Computed values

At the GGA-PBE level, w-BN (biaxially strained by -0.8% in the (112̄0) plane) shows a harmonic average of the effective mass of holes over crystal directions of 0.696 m₀, a strain energy of 2.451 meV per atom and a mean in-plane stress σ∥ (positive = tensile) of -8.343 GPa.

At the HSE03 level, alpha-FeF₃ (biaxially strained by -1.5% in the (0001) plane) shows a computed bandgap of 5.11 eV.

According to GGA-PBE, Ge₂SiN₄ (space group Cc) (applied [100]–[010] shear of +3.6%) has an average electron effective mass of 0.28 m₀.

At the PBE+D3(BJ) level, WMo₃S₅Se₃ (space group P3m1) (biaxially strained by +0.8% in the (0001) plane) shows an ε⊥ (normal to the (0001) plane) of -0.282 %.

According to LDA+U, hexagonal Cu₅Gd (biaxially strained by -1% in the (0001) plane) has a DOS(EF) of 0.559 states/eV per atom and a near-EF spin polarization of 18.57 %.

According to rev-vdW-DF2, SnSiMoO₆ (space group R3) has an enthalpy of formation of -2.02 eV atom⁻¹.

According to r²SCAN+D4, beta-Li₃AsO₄ (biaxially strained by +0.5% in the (001) plane) has a computed bandgap of 4.76 eV.

At the LDA level, ordered Ba₀.₅Sr₀.₅O (space group R3̄m) shows a lattice constant a of 3.726 Å, a cell length c of 18.37 Å, a density ρ of 5.793 g/cc, a mean distance to the closest neighbouring atom of 2.611 Å, a minimum first-shell distance around O of 2.580 Å and a longest center-to-vertex distance in the O coordination polyhedron of 2.704 Å.

According to GGA-PBE, RuTiHf₂N₄ (space group Pmmm) has a lattice constant a of 3.162 Å, a unit-cell parameter b of 4.445 Å, a cell length c of 6.171 Å, a density ρ of 10.76 g/cc, a mean distance to the closest neighbouring atom of 2.186 Å and a minimum first-shell distance around Hf of 2.186 Å.

At the GGA-PBE level, rock-salt LaSe (at 6 GPa) (remark: without LO-TO splitting) shows a top zone-centre optical mode of 201 cm-1.

At the GGA-PBEsol level, CuAl (space group R3̄m) (under uniaxial strain of +2.4% in the [0001] direction, other dimensions fixed) (remark: without LO-TO splitting) shows a top zone-centre optical mode of 281 cm-1.

At the GGA-PBEsol level, InAlO3 (space group R32) (-1% biaxial strain in the (10-10) plane) shows a strain energy of 2.397 meV per atom and a mean in-plane stress σ∥ (positive = tensile) of -3.332 GPa.

At the r²SCAN level, anti-CdCl2-type Cs₂O (space group R3̄m) (biaxially strained by -2.25% in the (0001) plane) shows a harmonic average of the effective mass of holes over crystal directions of 2.341 m₀.

According to bond-order (force field), ordered CdSe₀.₅Te₀.₅ (space group P3m1) has an atomic volume of 30.7 Å^3/atom.

At the HSE06@PBE level, InLiO₂ (space group I4₁/amd) shows a computed bandgap of 3.33 eV. As measured, it has an optical gap of 4.0 eV (from a Tauc plot, at an unstated temperature, by diffuse reflectance, on a powder).

According to GGA-PBE, PtCo₂Fe₃ (space group Imma) (+1% biaxial strain parallel to (001), zero out-of-plane strain) has a N(E) within ~0.4 eV of EF of 0.911 states/eV per atom, a near-EF spin polarization of -63.80 %, a largest local spin magnetic moment μ_spin of 2.846 Bohr magnetons and a mean in-plane stress σ∥ (positive = tensile) of 4.013 GPa.

According to LDA, rhombohedral CuScO₂ (at 4.5 GPa) (remark: doubtful) has a harmonic average of the effective mass of holes over crystal directions of 0.849 m₀.

According to PET-OMAD-S (machine-learned potential), Y₃LaN₄ (space group Cmmm) (biaxially strained by -2% in the (001) plane) has a strain energy of 12.13 meV per atom and a mean in-plane stress σ∥ (positive = tensile) of -6.394 GPa.

At the GGA-PBEsol level, Pt8Al2Te (space group P4/mmm) shows an enthalpy of formation of -0.53 eV atom⁻¹.

At the MACE-MPA-0 (machine-learned potential) level, NiRu₂Si₆ (space group Immm) (remark: without LO-TO splitting) shows a top zone-centre optical mode of 413 cm-1.

At the GGA-PBEsol level, Bi₂LaCsO₇ (space group P4/mmm) (remark: doubtful) shows a N(E) within ~0.4 eV of EF of 0.145 states/eV per atom.

At the GGA-PBEsol level, CoPtFe₂ (space group I4/mmm) (same cell size and shape as Fe₂PtPd) shows a computed bandgap of 0.00 eV.

According to Stillinger-Weber (force field), HgCd₄S₂Te₃ (space group Cm) (biaxially strained by -2% in the (100) plane) has an atomic volume of 29.3 Å^3/atom.

At the EAM (force field) level, gamma-Ni shows an atomic volume of 10.9 Å^3/atom. In the lab, it shows a volume of 10.94 Å³/atom (293 K, diffraction).

At the MACE-MPA-0 (machine-learned potential) level, Ta₂NbC₃ (space group P3̄m1) shows a softest optical mode frequency at q = 0 (negative if unstable) of 73.92 cm-1.

According to r²SCAN, Al₃In₃N₄P₂ (space group P3m1) has an atomic volume of 16.0 Å^3/atom.

At the GGA-PBE level, In2PSb (space group P4/mmm) shows a computed bandgap of 0.00 eV.

According to r²SCAN, Sn2Ge5Si (space group R3m) has a computed bandgap of 0.00 eV.

At the GGA-PBE level, MoSi₃C₄ (space group Cm) shows an enthalpy of formation of 0.10 eV atom⁻¹.

At the GGA-PBEsol level, β-AgMgSb (space group P4/nmm) shows a N(E) within ~0.2 eV of EF of 0.339 states/eV per atom.

At the GFN1-xTB (tight binding) level, Ge3C (space group R3m) shows a bulk modulus K of 93 GPa.

At the GGA-PBE level, Pt₂LaB (space group P6₂22) (biaxially strained by +3% in the (0001) plane) shows a N(E) within ~0.4 eV of EF of 0.366 states/eV per atom, a strain energy of 13.53 meV per atom and a mean in-plane stress σ∥ (positive = tensile) of 3.741 GPa.